Simulation summary

Within DFT (PBEsol), a (110)-oriented surface of Mg4IrCu in P4/mmm (9.1-Å-thick slab) is found to have a surface energy of 1.30 J/m^2.
Au_Mg in ordered Mg0.5Zn0.5Ag in Fm-3m (substituted fraction x = 1/8) was studied in HSE06 hybrid DFT (remark: doubtful), where its substitution energy equals 0.61 eV.
Within r2SCAN meta-GGA, a (110)-oriented surface of ScHfIr2 in P4/mmm (4.4-Å-thick slab) (remark: doubtful) is found to have a density of states N(E) averaged over approximately E_F ± 0.2 eV of 0.585 states/eV per atom.
A (11-20)-oriented surface of BaPdZnAl in R3m (10.9-Å-thick slab) was studied in PET-OMAD-S (machine-learned potential), where its surface energy equals 0.85 J/m^2.
Within TPSS, Cs2HfBr5I in I4mm (remark: doubtful) is found to have an effective mass of electrons of 1.50 m₀.
A (010)-oriented surface of TiAlV2C4 in C2/m (4.4-Å-thick slab) was studied in r2SCAN meta-GGA (remark: doubtful: the cells may differ in a second way, such as a distortion that only some of them made, so their differences needn't come from the stated change), where its density of states N(E) averaged over approximately E_F ± 0.2 eV equals 0.271 states/eV per atom.
Mo_Zn in chalcopyrite zinc tin arsenide (substituted fraction x = 1/8) was studied in r2SCAN meta-GGA, where its calculated ε(lowest unoccupied) − ε(highest occupied) equals 0.000 eV.
Within HSE06 hybrid DFT, Pd substituting for Cr (6-fold site) in C14 TiCr2 in P63/mmc (1 in 24) is found to have a substitution energy of -1.14 eV.
Ti2MoC3 in Pnma was studied in DFT (PBEsol), where its density of states N(E) averaged over approximately E_F ± 0.4 eV equals 0.352 states/eV per atom, its arithmetic mean of the Voigt and Reuss shear moduli equals 212.1 GPa, its polycrystalline Young's modulus (Hill) equals 514.8 GPa, its Poisson's ratio (Voigt–Reuss–Hill average) equals 0.214, its longitudinal wave speed c_L in a polycrystal equals 9.575 km/s and its polycrystalline transverse sound velocity equals 5.777 km/s.
Within DFT (PBEsol), neutral O_i in Hg3SeTe2 in P3m1 (36 atoms per supercell, pure elements as reference) is found to have an E_form of -0.04 eV.
Neutral Vac_Ir in CrIr3 in P63/mmc (simulation box of 24 atoms) was studied in DFT (PBEsol), where its density of states N(E) averaged over approximately E_F ± 0.4 eV equals 0.843 states/eV per atom, its spin polarisation in the vicinity of the Fermi level equals 17.26 %, its M_tot per cell equals 2.656 μ_B and its maximum spin magnetic moment on a single atom equals 0.739 μ_B.
Hf2ZrCN2 in Immm was studied in r2SCAN meta-GGA, where its formation energy from the elements equals -1.70 eV per atom.
The (11-20) surface of InAl2B2As5 in R3m (7.6 Å film) was studied in HSE06 hybrid DFT, where its calculated E_gap equals 1.42 eV.
YMn2Ge2 in I4/mmm was studied in DFT (PBEsol), where its cell length a equals 3.885 Å, its lattice parameter c equals 10.67 Å, its density equals 7.096 g cm⁻³, its average nearest-neighbor distance equals 2.517 Å and its closest atom–atom distance equals 2.389 Å. In the lab, it shows a = 3.984 Å (293 K, neutron powder diffraction) and a density of 6.63 g/cm³ (ThCr2Si2 type, powder, 293 K, from lattice constants, neutron diffraction).
Within HSE06 hybrid DFT, Ir_Si (site 2 of 2) in coesite (silica) (substituted fraction x = 1/8) is found to have a substitution energy of 10.12 eV.
BaMo2O6 in C2/m was studied in HSEsol, where its calculated E_gap equals 2.64 eV.
Within r2SCAN meta-GGA, Sn_Pb in Ti6Pb2O in P-3m1 (substituted fraction x = 1/6) is found to have a substitution energy of -0.81 eV.
Within HSE06+D3(BJ), Mn substituting for In in β-InSe in P63/mmc (1 in 16) is found to have a calculated largest E_g near the Fermi energy of 0.682 eV, a calculated ε(lowest unoccupied) − ε(highest occupied) of 0.126 eV, a M_tot per cell of 4 μ_B and a maximum spin magnetic moment on a single atom of 4.337 μ_B. As measured, undoped InSe (P63/mmc) has a band gap of 1.28 eV.
La_Ti in Ti3Ni4 in R-3 (substituted fraction x = 1/12) was studied in HSE06 hybrid DFT, where its substitution energy equals 1.20 eV.
Within rev-vdW-DF2, a neutral Ge vacancy (site 6 of 7) in Ge13C in I-4m2 (28-atom cell, C-rich) (remark: doubtful: it includes the strain energy of another functional's geometry) is found to have an E_form of 1.86 eV.
Within HSE06 hybrid DFT, PtAuAg2 in Pmm2 (remark: doubtful: it includes the strain energy of another functional's geometry) is found to have a formation energy from the elements of -0.03 eV per atom.
A (100)-oriented film of MoFePtNi (ca. 7 Å thick, outermost iron exchanged for manganese) was studied in DFT (PBEsol), where its net magnetization equals 0.58 Bohr magnetons per atom.
Within r2SCAN meta-GGA, Hf substituting for Pt in Pt2B in P63/mmc (25% Hf) is found to have a cell length a of 3.093 Å, a lattice parameter c of 10.06 Å, an average bond length at the dopant site (3 nearest neighbors) of 2.512 Å and a per-atom volume change ΔV/V_0 of 8.736 %.
A (001)-oriented surface of BaWN3 in C2/m (12.4-Å-thick slab) was studied in optB88-vdW, where its ionisation energy equals 3.53 eV.
Within r2SCAN meta-GGA, Ca2MgHg3O6 in C2/m is found to have an effective mass of electrons of 0.55 m₀.
Within DFT (PBEsol), a (010)-oriented surface of ordered Mg0.5Cd0.5Se in Cm (10.6-Å-thick slab) is found to have an electron affinity (EA) of 4.07 eV.
Within DFT (PBEsol), the (001) surface of SrMg2Rh in Cmcm (8.0 Å film) is found to have a density of states N(E) averaged over approximately E_F ± 0.2 eV of 0.562 states/eV per atom.
Within DFT (PBEsol), a (001)-oriented film of BaSnBi2 (about 9 Å thick, orientation given in the ordered crystal's axes, with arsenic in place of the outermost bismuth) (remark: doubtful: the cells may differ in a second way, such as a distortion that only some of them made, so their differences needn't come from the stated change) is found to have an electron work function of 3.79 eV.
Within DFT-LDA, a (100)-oriented surface of rammelsbergite (nickel diarsenide) (7.1-Å-thick slab) is found to have a density of states N(E) averaged over approximately E_F ± 0.2 eV of 0.509 states/eV per atom.
A (10-10)-oriented surface of CaLa2Te3 in P-3m1 (11.7-Å-thick slab) was studied in DFT (PBEsol), where its electron work function equals 3.24 eV.
Neutral Vac_Cd (next to 4 S) in ordered CdS0.8Se0.2 in I-4 (30 atoms per supercell, pure elements as reference) was studied in DFT-LDA (remark: doubtful: it includes the strain energy of another functional's geometry), where its E_form equals 4.25 eV.
Within r²SCAN+SOC, LaYAgCu in F-43m is found to have an atomic volume of 24.3 A^3/atom.